First-principles data

Within HSE06, CdZn2Se3 [P3m1] is found to have a theoretical Eg (direct) of 1.723 eV.
Ru7Co [Fm-3m] was studied in PBEsol+DMFT, where its largest persistent d-electron local moment in the paramagnet equals 0.239 Bohr magnetons, its largest instantaneous d-shell magnetic moment equals 1.587 Bohr magnetons and its quasiparticle mass enhancement equals 1.271.
ordered Hg₀.₂₅Mg₀.₇₅S [R3m, no. 160] was studied in PBEsol (remark: doubtful), where its mean high-frequency relative permittivity equals 5.261 and its n∞ (orientational average) equals 2.294.
Within CHGNet 0.3.0 (machine-learned potential), the scandium manganese copper silicide Sc₂MnCuSi₄ [Amm2, no. 38] (-1.2% biaxial strain in the (001) plane) is found to have a strain-induced change in total energy of 3.182 meV/atom and a ⟨σ∥⟩ (tension positive) of -2.873 GPa.
the Pt-Ga compound Pt₅Ga₃ [Pbam, no. 55] (-2% uniaxial strain along [001]) was studied in r2SCAN, where its mean atomic volume equals 14.9 Å3/atom. As measured, unstrained Pt5Ga3 (Cmmm) has a volume of 14.74 Å³/atom (diffraction).
B11 AuTi was studied in LDA, where its mean density of states in a window of roughly ±0.2 eV centred on EF equals 0.500 states/eV per atom and its average band velocity magnitude at EF equals 4.085 10⁵ m/s.
the calcium chromium oxide Ca₂Cr₂O₅ [P4/mmm, no. 123] (on the lattice of Ca2Ti2O5) was studied in HSE06, where its net magnetic moment μ equals 0.67 μ_B/atom.
Within GW (G₀W₀@HSE06), BGaN₂ [R3m, no. 160] is found to have a theoretical E_gap of 4.63 eV.
the barium iron iridium germanide Ba₂FeIr₄Ge₃ [P-4m2, no. 115] was studied in PET-OMat-S (machine-learned potential), where its elastic constant C44 equals 53.27 GPa, its Poisson's ratio (Voigt–Reuss–Hill average) equals 0.318, its isotropic aggregate VP equals 3.841 km s⁻¹, its aggregate shear-wave velocity VS equals 1.984 km s⁻¹ and its Debye characteristic temperature from elastic data equals 243.3 K.
Within PBEsol, zinc metasilicate (ZnSiO₃) [Amm2, no. 38] is found to have a formation energy of -2.24 eV atom⁻¹. When ZnSiO3 (phase not stated) is measured, the formation enthalpy is -1260 kJ/mol (298 K).
carbon diselenide (CSe₂) [P4₂/mnm, no. 136] (at 4 GPa) was studied in HSE06+D3, where its unit-cell edge length a equals 5.010 Å, its c lattice constant equals 5.624 Å, its ρ_calc equals 3.998 g/cm³, its average nearest-neighbor distance equals 1.678 Å and its mean first-shell distance at the Se site equals 1.678 Å.
InMoN2 [R-3m] was studied in PET-OMAD-S (machine-learned potential), where its frequency of the lowest Γ-point optical mode (negative values denote imaginary frequencies) equals -62.30 1/cm.
MnAl6 [Cmcm] (-2.25% uniaxial strain along [001], other dimensions held) was studied in r2SCAN+rVV10, where its mean density of states in a window of roughly ±0.4 eV centred on EF equals 0.310 states/eV per atom, its strain-induced change in total energy equals 4.529 meV/atom and its uniaxial tensile stress (negative in compression) equals -4.558 GPa.
ordered LiBr₀.₅I₀.₅ [P4/mmm, no. 123] was studied in PET-OMat-S (machine-learned potential), where its mean atomic volume equals 24.3 Å3/atom.
HfNb2MoC4 [C2/m] was studied in HSE06, where its mean density of states in a window of roughly ±0.2 eV centred on EF equals 0.306 states/eV per atom.
Within r2SCAN+D4, As₂Bi₄Se₃ [P-3m1, no. 164] is found to have an electron effective mass m* of 0.11 mₑ.
Cd₂Hg₄S₃Se₃ [P3m1, no. 156] was studied in r2SCAN, where its elastic constant C44 equals 12.16 GPa, its Poisson's ratio (Voigt–Reuss–Hill average) equals 0.377, its isotropic aggregate VP equals 3.283 km s⁻¹, its aggregate shear-wave velocity VS equals 1.458 km s⁻¹ and its Debye characteristic temperature from elastic data equals 162.0 K.
δ-GaSe [P63mc] (+1.5% shear strain between [1-100] and [11-20]) was studied in r2SCAN+D3(BJ), where its electron effective mass m* equals 0.14 mₑ. In the lab, unstrained GaSe (phase not stated) shows an electron mass of 1.6 m_e (along c, indirect-gap conduction band minimum).
Within PBEsol, the yttrium nickel arsenide Y₃Ni₄As₄ [Immm, no. 71] is found to have a mean density of states in a window of roughly ±0.4 eV centred on EF of 0.529 states/eV per atom, a Voigt–Reuss–Hill shear modulus of 66.61 GPa, a modulus of elasticity (Hill average) of 169.9 GPa, a Poisson's ratio (Voigt–Reuss–Hill average) of 0.276, an isotropic aggregate VP of 5.443 km s⁻¹ and an aggregate shear-wave velocity VS of 3.029 km s⁻¹.
Within WC, Co2Ag3Al2 [C2/m] (-2.4% biaxial strain in the (001) plane) is found to have a mean density of states in a window of roughly ±0.2 eV centred on EF of 0.715 states/eV per atom.
Within r2SCAN+D3(BJ), O₇P₄Se [P-1, no. 2] (at 8 GPa) is found to have an electron effective mass m* of 0.78 mₑ.
Within r2SCAN, the Zr-Ti-Pd compound ZrTi₂Pd₅ [P4/mmm, no. 123] is found to have a mean atomic volume of 16.1 Å3/atom.
the Au-Ag compound AuAg [I4₁/amd, no. 141] (started as I41/amd) was studied in HSE06, where its mean density of states in a window of roughly ±0.2 eV centred on EF equals 0.233 states/eV per atom and its average band velocity magnitude at EF equals 14.23 10⁵ m/s.
Within PBEsol, the Sc-Fe-Pd compound Sc₅Fe₄Pd [P4/mmm, no. 123] is found to have a net magnetic moment μ of 0.22 μ_B/atom.